Simulation summary

Calculations on BeZn4Se5 (I-4m2) with SOGGA yield a cell volume per atom of 21.0 Å³/atom.
Calculations on HfAg2In (P2/m) with PET-OMat-S (machine-learned potential) yield a cell volume per atom of 20.4 Å³/atom.
With PET-OMAD-S (machine-learned potential), we obtain for NiAl (P213) a cell volume per atom of 12.0 Å³/atom. Experimentally, NiAl (Pm-3m) has a volume of 11.96 Å³/atom (diffraction).
Calculations on Sc2In2AlN5 (R-3m) (at 4.5 GPa) with SOGGA yield a cell volume per atom of 10.9 Å³/atom.